Calculated properties

Calculations on Hf3InO (Pm-3m) with r2SCAN yield a formation energy of -1.0 eV atom⁻¹. Measurements on Ta2Si (I4/mcm) find a formation enthalpy of -127 kJ/mol (298 K). With r2SCAN, we obtain for hexagonal ditantalum silicide (Ta2Si) (P6222, No. 180) a formation energy of -0.6 eV atom⁻¹. In experiments on GaTi2 (P63/mmc), the formation enthalpy is -117 kJ/mol, or -0.4042 eV/atom (powder, 298 K, direct synthesis calorimetry). With r2SCAN, we obtain for tetragonal GaTi2 (I4/mmm, No. 139) a formation energy of -0.4 eV atom⁻¹. Calculations on normal spinel magnesium orthostannate (Fd-3m, No. 227) with r2SCAN yield a formation energy of -2.5 eV atom⁻¹. Calculations on tetragonal indium tellurate (In2TeO6) (P42/mnm, No. 136) with r2SCAN yield a formation energy of -1.6 eV atom⁻¹. Calculations on Ta3N (C2/c) with r2SCAN yield a formation energy of -0.8 eV atom⁻¹. With r2SCAN, we obtain for tetragonal Hf2Pa3ThSi2N4 (I-4m2, No. 119) a formation energy of -1.4 eV atom⁻¹. Experiment gives TiO2 (rutile, P42/mnm) a formation enthalpy of -219 kcal/mol (298 K). Calculations on hollandite titanium dioxide with r2SCAN yield a formation energy of -3.3 eV atom⁻¹. Measurements on Y2O3 (Ia-3) find a formation enthalpy of -1900 kJ/mol, or -3.9 eV/atom (298 K). Calculations on A-type Y2O3 (P-3m1) with r2SCAN yield a formation energy of -3.8 eV atom⁻¹. With r2SCAN, we obtain for monoclinic Ta2BiY2LaO12 (P2/c, No. 13) a formation energy of -3.1 eV atom⁻¹. Calculations on tetragonal SnIn2ZnP4 (I-42m, No. 121) with r2SCAN yield a formation energy of -0.3 eV atom⁻¹. Calculations on monoclinic Y2O4 (P21/c, No. 14) with r2SCAN yield a formation energy of -3.1 eV atom⁻¹.